Benchmark for NaMoP2O7 (P21/c)

Volume. In the lab it is 12.38 Å³/atom (diffraction). Calculations give 12.53 Å³/atom with r2SCAN+U.